Simulation summary

Ti₂MoAlC₂ [No. 186], -1% biaxial strain parallel to (112̄0)
functional: r²SCAN
εzz (z normal to the (112̄0) plane): 0.546 %

InGaAl₂O₆ [No. 146], at 2 GPa
functional: GGA-PBEsol
calculated band gap: 3.23 eV

SnO [Cmc21]
functional: rev-vdW-DF2
average volume per atom: 18.0 Å3/atom
measured: volume 19.88 Å³/atom (diffraction)

silver(I) carbonate [No. 11]
functional: GGA-PBEsol
remark: doubtful
hole effective mass (harmonic mean over directions): 1.060 m₀

lead iron tantalate [No. 25], +1% biaxial strain parallel to (010)
functional: rSCAN
remark: not the ground state
magnetic moment per atom: 0.50 μ_B/atom

Ba2ZrSnO6 [I4/mmm], on the lattice of Pb2ZrSnO6
functional: HSE06@PBE
calculated band gap: 6.28 eV
measured: unstrained BaZr0.5Sn0.5O3 (alloy, Pm-3m): band gap 4.2 eV (UV-vis diffuse reflectance at room temperature)

Ni9Sn2Sb [I4/mmm], +3% uniaxial strain along [100], other dimensions held
functional: GGA-PBE
average nearest-neighbour interatomic distance: 2.612 angstrom
minimum first-shell coordination distance d_min of Sn: 2.628 angstrom
maximum first-shell bond length around tin: 2.725 angstrom

Mg5Zn2O7 [R-3m], +1.5% uniaxial strain along [11-20]
functional: SevenNet-l3i5 (machine-learned potential)
average volume per atom: 9.9 Å3/atom

Mg4GeSiO8 [P3m1], -1.5% biaxial strain in the (0001) plane
functional: LDA
calculated direct band gap: 3.982 eV

BiAlO₃ [No. 99]
functional: GGA-PBEsol
average volume per atom: 11.7 Å3/atom

PbCdS2 [P3m1]
functional: WC
E_f: -0.51 eV atom⁻¹

MoReS₂Se₂ [No. 8]
functional: LDA (VWN)
density of states within about 0.2 eV of the Fermi energy: 0.415 states/eV per atom

Cr₃In₂ [No. 166]
functional: GGA-PBEsol
remark: doubtful: it includes the strain energy of another functional's geometry
E_f: 0.33 eV atom⁻¹

InGa₃AlN₅ [No. 8], uniaxial [100] strain of +1%
functional: GGA-PBE
maximum first-shell bond length around nitrogen: 2.181 angstrom
average transverse strain: -0.197 %

In₄AlP₅ [No. 160]
functional: LDA
average volume per atom: 24.1 Å3/atom

CsAuBr₂Cl [No. 8], -2% biaxial strain parallel to (100)
functional: GGA-PBEsol
average volume per atom: 31.2 Å3/atom